First-principles data

rhombohedral Ge3La3Sc (R3c, no. 161)
functional: r2SCAN meta-GGA
cell volume per atom: 27 Å3/atom

monoclinic N5PrWZn3 (P21, no. 4)
functional: r2SCAN meta-GGA
cell volume per atom: 14 Å3/atom

monoclinic Ru2Se4Sn (P21, no. 4)
functional: r²SCAN+rVV10
cell volume per atom: 19 Å3/atom

MoNSeO7 (P21)
functional: r²SCAN+rVV10
cell volume per atom: 16 Å3/atom

orthorhombic CoGaMn (Pnma, no. 62)
functional: r2SCAN meta-GGA
cell volume per atom: 13 Å3/atom

tetragonal Mn3O4 (I41/amd, no. 141)
functional: r²SCAN+U
cell volume per atom: 11 Å3/atom
experimental value: volume 11.22 Å³/atom (diffraction)

monoclinic CrCuMgSnVZn (Cm, no. 8)
functional: r2SCAN meta-GGA
cell volume per atom: 16 Å3/atom

BCN (Imm2)
functional: r2SCAN meta-GGA
cell volume per atom: 6 Å3/atom

cubic Fe2RhRu3Sn2 (Pn-3m, no. 224)
functional: r2SCAN meta-GGA
cell volume per atom: 15 Å3/atom

LaAlSi2 (P-6m2)
functional: r2SCAN meta-GGA
cell volume per atom: 23 Å3/atom
experimental value: LaAlSi2 (P-3m1): volume 21.80 Å³/atom (diffraction)

monoclinic BHf2NaO6 (Pc, no. 7)
functional: r2SCAN meta-GGA
cell volume per atom: 11 Å3/atom

monoclinic InNZn2 (P21/m, no. 11)
functional: r2SCAN meta-GGA
cell volume per atom: 16 Å3/atom

Ag2TaSbO6 (P23)
functional: r²SCAN+rVV10
cell volume per atom: 14 Å3/atom

monoclinic MoN6Zr3 (P21/m, no. 11)
functional: r2SCAN meta-GGA
cell volume per atom: 13 Å3/atom

orthorhombic CuO (Cccm, no. 66)
functional: r²SCAN+U
cell volume per atom: 10 Å3/atom
experimental value: CuO (C2/c): volume 10.13 Å³/atom (diffraction)

hexagonal Nb3Te6Ti (P6322, no. 182)
functional: r²SCAN+rVV10
cell volume per atom: 25 Å3/atom